Computed values

Compound	Symmetry	System	lab value	Method	Remark	Result
B2 HfCo	-	(110) surface plane, 6.7 Å thick film	-	DFT-PBE	-	magnetic moment per atom 0.00 μB/atom
TaNbC$_2$	P$\bar{6}$m2	Sb$_\text{Nb}$, 1 out of 8	-	r2SCAN+SOC	doubtful	near-Fermi-level density of states (DOS, window half-width ≈ 0.4 eV) 0.321 states/eV per atom
Ga-I	-	(010) surface plane, 11.5 Å thick film	Ga (Cmce): work function = 4.2 eV	r2SCAN+D3(BJ)	-	work function φ 4.65 eV
Ga2TeSe	R3m	sheet, 3 layers	GaTe0.5Se0.5 (alloy, monoclinic, C2/m): band gap = 1.8 eV (nanostructure, photoluminescence)	HSE06@PBE	-	calculated E$_g$ (direct) 1.204 eV
TiWMoNi	F$\bar{4}$3m	-	-	SevenNet-0 (machine-learned potential)	-	VRH shear modulus G 47.06 GPa; isotropic Young's modulus in the Voigt–Reuss–Hill (VRH) scheme 131.8 GPa; C11 254.8 GPa; C12 202.8 GPa; C44 70.00 GPa; ν (Hill average) 0.400
Ga2AlInO6	R3, #146	-	-	DFT (r2SCAN)	-	bulk elastic modulus 217 GPa
Al$_6$As$_4$SbP	C222	-	-	PET-MAD-S 1.6+D3(BJ) (machine-learned potential)	-	ΔE$_f$ -0.53 eV per atom
zinc-blende CdSe	F$\bar{4}$3m	-	band gap = 1.7 eV (sphalerite, 300 K, direct)	HSE06@PBE	-	calculated VBM–CBM gap 1.24 eV